Simulation summary

We ran PET-OMat-S (machine-learned potential) on CoNi2Pt (P2/m) and found that its bulk modulus is 179 GPa.
When hcp Pt is calculated with CHGNet 0.3.0 (machine-learned potential), the V/N is 15.7 Å³ per atom. Measurements on Pt (Fm-3m) find a volume of 15.09 Å³/atom (diffraction).
When Cs2IBr (Pmmm) (3 + 3 superlattice) is calculated with PBEsol, the mean separation ⟨d⟩ between bromine and its 8 closest neighbors is 3.749 Å.
When Cd2SSe2TeZn2 (P3m1) (1 + 1 superlattice) is calculated with PBEsol, the me* is 0.08 m_0.
When a sheet of BiSbSeTe2 (two layers, turned 180°, Te over Sb) is calculated with PBE+D3(BJ) (remark: doubtful), the valence band maximum below the vacuum level is 4.88 eV.
We ran PBE+D3(BJ) on BrIP2Zn4 (P3m1) (1 + 1 superlattice) and found that its formation energy from the elements is -0.38 eV per atom.
When half-Heusler MnCoSb (F-43m) is calculated with r2SCAN (remark: doubtful), the magnetic moment per atom is 1.04 μB per atom. Measurements on it find a saturation moment per atom of 1.4 μB (C1b).
We ran PBEsol on InN2Sc (P3m1) (4 + 4 superlattice) and found that its D_calc is 5.429 g/cm³, its mean nearest-neighbor separation is 2.111 Å, its lattice parameter a is 3.615 Å, its mean separation ⟨d⟩ between indium and its 4 closest neighbors is 2.167 Å and its mean separation ⟨d⟩ between scandium and its 4 closest neighbors is 2.100 Å.
When BaBiCdF (P4/nmm) is calculated with PBE, the lattice parameter a is 4.709 Å, the c lattice constant is 9.976 Å, the D_calc is 7.171 g/cm³, the mean nearest-neighbor separation is 2.878 Å and the mean separation ⟨d⟩ between bismuth and its 4 closest neighbors is 3.036 Å.
We ran PBE+U on MnO4S (Cmcm) and found that its magnetic moment per atom is 0.83 μB per atom.
We ran PBEsol on AlCo2W (P4/mmm) and found that its electronic density of states near the Fermi level (within about 0.4 eV) is 1.044 states/eV per atom.
When AlGaSb2 (P3m1) (2 + 2 superlattice) is calculated with r2SCAN, the V/N is 29.2 Å³ per atom.
We ran PBEsol on Al2Ga2SbAs3 (P3m1) (2 + 2 superlattice) and found that its Voigt–Reuss–Hill shear modulus is 35.01 GPa, its Young's modulus (Voigt–Reuss–Hill average) is 89.05 GPa, its second-order elastic constant C11 is 115.5 GPa, its second-order elastic constant C12 is 46.69 GPa, its second-order elastic constant C13 is 31.29 GPa and its second-order elastic constant C33 is 136.0 GPa.
We ran PBE+D3(BJ) on a two-dimensional crystal of Se2Ta and found that its lattice parameter a is 3.438 Å, its mean nearest-neighbor separation is 2.602 Å and its separation of the outermost nuclei along the surface normal is 3.364 Å.
We ran PET-MAD-S 1.6 (machine-learned potential) on Cd2HgSe2Te2Zn (Pm) (1 + 1 superlattice) and found that its bulk modulus is 44 GPa.
When Si2Sn (Imma) is calculated with LDA, the electronic density of states near the Fermi level (within about 0.4 eV) is 0.138 states/eV per atom.
When AsInLi2 (P4/mmm) is calculated with PET-OMAD-S (machine-learned potential), the second-order elastic constant C44 is 30.45 GPa and the largest normal-mode wavenumber at the simulation cell's Brillouin-zone center is 342.8 1/cm.
We ran rVV10 on a sheet of ScGe2SbS5 (remark: doubtful) and found that its valence band maximum below the vacuum level is 6.67 eV.
When cubic Br3CdCs is calculated with r2SCAN, the formation energy from the elements is -1.58 eV per atom. As measured, Br3CdCs (P63/mmc) has a formation enthalpy of -743 kJ/mol (powder, 298.1 K, solution calorimetry).
We ran PBE on Pb2S2SeSn2Te (Pm) (1 + 1 superlattice) and found that its mean separation ⟨d⟩ between selenium and its 6 closest neighbors is 3.133 Å and its mean separation ⟨d⟩ between tellurium and its 6 closest neighbors is 3.193 Å.
When As4CoMn (P2/m) is calculated with PBEsol, the lattice parameter a is 5.270 Å, the b is 2.867 Å, the c lattice constant is 5.956 Å, the D_calc is 7.632 g/cm³, the mean nearest-neighbor separation is 2.356 Å and the conventional unit-cell parameter β is 90.07 deg.
When Ga3PAsSb (Imm2) is calculated with r2SCAN+D3(BJ) (remark: doubtful: it includes the strain energy of another functional's geometry), the formation energy from the elements is -0.34 eV per atom.
We ran PBE on BrIP2Ti4 (P-6m2) (1 + 1 superlattice) and found that its electronic density of states near the Fermi level (within about 0.4 eV) is 0.620 states/eV per atom, its Voigt–Reuss–Hill shear modulus is 53.88 GPa, its Young's modulus (Voigt–Reuss–Hill average) is 133.0 GPa, its second-order elastic constant C11 is 140.5 GPa, its second-order elastic constant C12 is 59.93 GPa and its second-order elastic constant C13 is 45.33 GPa.
When Ir2RuW (Pmm2) is calculated with PBEsol, the formation energy from the elements is -0.27 eV per atom.
When Ag2PdSn (Pmn2_1) is calculated with r2SCAN (remark: doubtful: it includes the strain energy of another functional's geometry), the formation energy from the elements is -0.16 eV per atom.
We ran PET-OMAD-S (machine-learned potential) on NbSb4Ta (P2/c) (2 + 2 superlattice) and found that its formation energy from the elements is -0.26 eV per atom.
When AlPSZn (R3m) is calculated with BLYP, the direction-averaged hole mass mh (harmonic mean) is 0.363 m_0.
When PdIr (P-6m2) (3 + 3 superlattice) is calculated with PET-OMAD-S (machine-learned potential), the formation energy from the elements is 0.07 eV per atom.
When Ge2MoTi (P-6m2) is calculated with r2SCAN, the calculated bandgap energy is 0.00 eV.
When a two-dimensional crystal of GeS4Sb2 (two layers, parallel, S over a deeper S) is calculated with rev-vdW-DF2, the electronic density of states near the Fermi level (within about 0.2 eV) is 0.124 states/eV per atom and the interlayer binding energy of the bilayer is 0.328 J/m².
We ran PBE+D3 on a two-dimensional crystal of AuInSe2 (two layers, turned 180°, Au over In) (remark: doubtful) and found that its work function is 4.12 eV.
When GeSiW2 (Pmm2) is calculated with MACE-MPA-0 (machine-learned potential), the formation energy from the elements is 0.12 eV per atom.